{"formula": "Al₂NP", "sg": "P6̄m2", "xc": "rev-vdW-DF2", "cell length a [Å]": 3.659, "unit-cell edge length c [Å]": 5.732, "crystal density [g/cm3]": 2.472, "avg. NN distance rNN [Å]": 2.113}
{"formula": "ordered Ge₀.₇₅Si₀.₂₅", "sg": "P3m1", "case": "+2.25% shear, axes [0001] and [112̄0]", "xc": "Tersoff (force field)", "lowest zone-centre optic mode frequency (negative when imaginary) [cm-1]": 118.7}
{"formula": "ZrGeSi₂O₈", "sg": "C2", "xc": "rigid-ion Morse (force field)", "isotropic shear modulus μ (Hill approximation) [GPa]": 12.39, "aggregate Young's modulus Y (VRH) [GPa]": 16.64, "VRH Poisson's ratio": -0.329, "polycrystalline longitudinal elastic wave velocity vl [km/s]": 2.577, "shear sound speed (polycrystalline) [km/s]": 2.035, "θD^el [K]": 255.3}
{"formula": "MoS₂", "case": "isolated sheet", "xc": "DFT (PBEsol)", "avg. NN distance rNN [Å]": 2.392, "height difference Δz between the highest and lowest atoms [Å]": 3.119, "cell length a [Å]": 3.141, "average distance from the S site to its 3 nearest neighbors [Å]": 2.392}
{"formula": "Na₃W₄O₁₂", "sg": "Im3̄m", "xc": "DFT (PBEsol)", "V/N [Å³/atom]": 12}
{"formula": "AgAsS2", "sg": "R-3m", "xc": "MACE-MPA-0 (machine-learned potential)", "B0 [GPa]": 69}
{"formula": "Na₂RbS₃", "sg": "Amm2", "xc": "PET-MAD-S 1.6 (machine-learned potential)", "remark": "without LO-TO splitting", "highest optical phonon frequency at Γ [cm-1]": 495}
{"formula": "antiperovskite Ti₃AlN", "case": "P = 3 GPa", "xc": "DFT-LDA", "lowest zone-centre optic mode frequency (negative when imaginary) [cm-1]": 124.3}
{"formula": "phenacite-type Ge₃N₄", "case": "(0001)-plane biaxial strain: +1%", "xc": "DFT (PBE)", "V/N [Å³/atom]": 13}
{"formula": "SnGe₂Si₃N₈", "sg": "Pm", "xc": "HSE06@PBE", "calculated minimum direct band gap [eV]": 4.040}
{"formula": "SiGeO4", "sg": "Cmmm", "xc": "DFT (r2SCAN)", "calculated minimum direct band gap [eV]": 3.975}
{"formula": "FeSi-type RuSi", "observed": "band gap 0.31 eV (activated resistivity)", "xc": "HSEsol", "remark": "doubtful: the step to a band edge, which was taken from another method's bands, may not hold here", "calculated bandgap energy [eV]": 0.6}
{"formula": "shandite Co₃InSnS₂", "case": "(112̄0)-plane biaxial strain: +3%", "xc": "rev-vdW-DF2", "V/N [Å³/atom]": 17}
{"formula": "ordered Cs₀.₂₅K₀.₇₅Cl", "sg": "R3̄m", "xc": "PBE+D3(BJ)", "hole conductivity effective mass (directional harmonic mean) [m0]": 1.845}
{"formula": "NiS", "sg": "R3̄m", "observed": "NiS (NiAs type, P63/mmc): bulk modulus 156 GPa (diamond-anvil powder XRD)", "xc": "MACE-MPA-0 (machine-learned potential)", "B0 [GPa]": 136}
{"formula": "ZnGaAlSe4", "sg": "I-4", "xc": "DFT (PBEsol)", "V/N [Å³/atom]": 24}
{"formula": "Se₅S", "sg": "P1", "xc": "GW (G0W0 from PBE)", "calculated minimum direct band gap [eV]": 1.977}
{"formula": "In₃GaTe₂S₂", "sg": "P3m1", "case": "(0001)-plane biaxial strain: +0.75%", "xc": "PET-MAD-S 1.6+D3(BJ) (machine-learned potential)", "energy difference ΔE with respect to the unstrained lattice [meV per atom]": 0.843, "mean in-plane normal stress in the tension-positive convention [GPa]": 0.607}
{"formula": "SnPb4Ge5", "sg": "Imm2", "xc": "DFT (PBEsol)", "V/N [Å³/atom]": 31}
{"formula": "Ba2TaZrO6", "sg": "P4/mmm", "case": "at 5 GPa", "xc": "DFT (PBEsol)", "V/N [Å³/atom]": 14}
{"formula": "CeNi₂Si₂", "sg": "I4/mmm", "case": "fixed CeNi₂As₂ cell", "observed": "unstrained CeNi2Si2 (I4/mmm): band gap 0 eV (a metal, no gap)", "xc": "PW91", "calculated bandgap energy [eV]": 0.0}
{"formula": "RuCo", "sg": "Pm3̄m", "xc": "SCAN", "remark": "doubtful; without LO-TO splitting", "highest optical phonon frequency at Γ [cm-1]": 218}
{"formula": "AgInSe₂", "sg": "P3m1", "observed": "AgInSe2 (chalcopyrite, I-42d): band gap 1.23 eV (100 K, optical absorption)", "xc": "PBE+D3(BJ)", "calculated bandgap energy [eV]": 0.0}
{"formula": "GaSBr", "case": "isolated sheet", "xc": "DFT (r2SCAN)", "remark": "without LO-TO splitting", "highest optical phonon frequency at Γ [cm-1]": 360}
{"formula": "Al2SeS", "sg": "R3m", "xc": "PBEsol+D3(BJ)", "me* [m0]": 0.42}
{"formula": "Ga2InP3", "sg": "P3m1", "xc": "GW (G0W0 from PBE)", "calculated bandgap energy [eV]": 1.7}
{"formula": "Zr₃Si₃P₈", "sg": "P6̄", "xc": "optB88-vdW", "density of states within about 0.4 eV of the Fermi energy [states/eV per atom]": 0.346}
{"formula": "CdTiCl₆", "case": "isolated sheet, +2.4% equibiaxial in-plane strain", "xc": "RPBE", "calculated minimum direct band gap [eV]": 2.047}
{"formula": "AlB3N4", "sg": "Imm2", "case": "at 1 GPa", "xc": "MACE-MPA-0+D3(BJ) (machine-learned potential)", "V/N [Å³/atom]": 9}
{"formula": "Cs₂SnBr₆", "sg": "Fm3̄m", "xc": "HSE06@PBE", "calculated bandgap energy [eV]": 2.5}
{"formula": "Li₂SbNbO₆", "sg": "R3̄", "xc": "DFT-LDA", "calculated bandgap energy [eV]": 3.1}
{"formula": "B2 RuNb", "sg": "Pm-3m", "observed": "volume 16.14 Å³/atom (diffraction)", "xc": "DFT (PBE)", "V/N [Å³/atom]": 16}